PBE predicts that the europium sulfide Eu₃S₄ (space group I4̄3d, #220) has an a-axis length of 8.572 Å. Measurements on it find a = 8.314 Å (diffraction).
HSEsol gives cubic perovskite KCoF₃ (remark: in its own antiferromagnetic order) a magnetic moment per atom of 0.00 μB/atom.
PBEsol predicts that orthorhombic As₂O₅ has an a-axis length of 4.640 Å, a cell length b of 8.583 Å and a unit-cell parameter c of 8.677 Å. Measurements on As2O5 (P212121) find a = 4.626, b = 8.45, c = 8.646 Å (diffraction, on the paper's own axes).
vdW-DF2 predicts that tetragonal TbPO₄ has an a-axis length of 7.049 Å and a unit-cell parameter c of 6.200 Å. As measured, it has a = 6.932, c = 6.061 Å (xenotime, single crystal, single-crystal X-ray diffraction).
CAM-B3LYP predicts that La₃CuO₂S₃ (space group Pnma, #62) (geometry: r2SCAN) has a calculated bandgap of 4.66 eV.
RPBE predicts that RuB2-type OsB₂ has a shear modulus of a randomly oriented polycrystal of 164 GPa, a Young's modulus of a randomly oriented polycrystal of 416 GPa, a Poisson's ratio (polycrystalline average) of 0.270, a C11 of 520 GPa, a C12 of 171 GPa and a C13 of 121 GPa. Experimentally, OsB2 (Pmmn) has a Young's modulus of 410 GPa (polycrystal, nanoindentation).
B3LYP predicts that LaCuOS (space group P4/nmm, #129) has a calculated minimum direct band gap of 3.21 eV. Measurements on LaCuOS (P4/nmm) find a band gap of 3.1 eV (ZrCuSiAs type, direct).
r2SCAN+rVV10 predicts that diamond-cubic Ge (space group Fd3̄m, #227) has a long-wavelength transverse optical (TO) phonon frequency of 299 cm-1 and an ωLO(Γ) of 299 cm-1. When it is measured, the zone-centre TO phonon is 300 cm⁻¹ (diamond, k = 0) and the zone-centre LO phonon is 37 meV, or 298 cm⁻¹ (p-type).
r2SCAN, Reuss's bound, as under hydrostatic pressure predicts that galenobismutite (PbBi₂S₄) has a compression modulus of 30 GPa. When PbBi2S4 (Pnma) is measured, the bulk modulus is 43.9 GPa (galenobismutite, single crystal, single-crystal X-ray diffraction).
HSE06+D3 gives monoclinic Sm₂O₃ an a-axis length of 14.021 Å, a cell length b of 3.589 Å, a unit-cell parameter c of 8.765 Å and a lattice angle β of 99.67 degrees. When it is measured, a = 14.16, b = 3.621, c = 8.84 Å (powder X-ray diffraction, on the paper's own axes).
HSEsol predicts that α-MnMoO₄ (space group C2/m, #12) has a site-resolved spin magnetic moment of Mn of 4.14 μ_B.
r2SCAN predicts that NiB (space group Cmcm) has an a-axis length of 2.917 Å, a cell length b of 7.308 Å and a unit-cell parameter c of 2.964 Å. In the lab, it shows a = 2.93 Å (oC8, on the paper's own axes).
r2SCAN+D3 predicts that geikielite (MgTiO3) (space group R-3) has a shear modulus of a randomly oriented polycrystal of 97.5 GPa, a Young's modulus of a randomly oriented polycrystal of 249 GPa, a Poisson's ratio (polycrystalline average) of 0.275, a C11 of 352 GPa, a C12 of 150 GPa and a C13 of 95.6 GPa.
HSE06 predicts that rhombohedral Sb₂Te₃ has a static dielectric constant κ of 145.0. When it is measured, the static permittivity is 168 (in the basal plane).
HSEsol predicts that Pb₄FeSb₆S₁₄ (space group P2₁/c, #14) has an average volume per atom of 23.7 Å³/atom. In experiments on it, the volume is 23.81 Å³/atom (diffraction).
r2SCAN+D4 predicts that cubic CsPbCl₃ has a shear modulus of a randomly oriented polycrystal of 10.7 GPa, a Young's modulus of a randomly oriented polycrystal of 28.1 GPa, a Poisson's ratio (polycrystalline average) of 0.315, a C11 of 59.4 GPa, a C12 of 8.3 GPa and a C13 of 8.3 GPa. Experimentally, CsPbCl3 (Pm-3m) has a shear modulus of 5.67 GPa (cubic perovskite, 323 K, Hill average of single-crystal constants, pulse ultrasonic elastic constants) and a Poisson's ratio of 0.373 (cubic perovskite, 323 K, Hill average of single-crystal constants, pulse ultrasonic elastic constants).